C31H16Br2N9 (P-1): theory against experiment

Volume: measured: 12.22 Å³/atom (293 K, diffraction) | calculated: rVV10 11.87 Å³/atom; r2SCAN+D3(BJ) 11.9 Å³/atom; PET-OMAD-S+D3(BJ) (machine-learned potential) 11.63 Å³/atom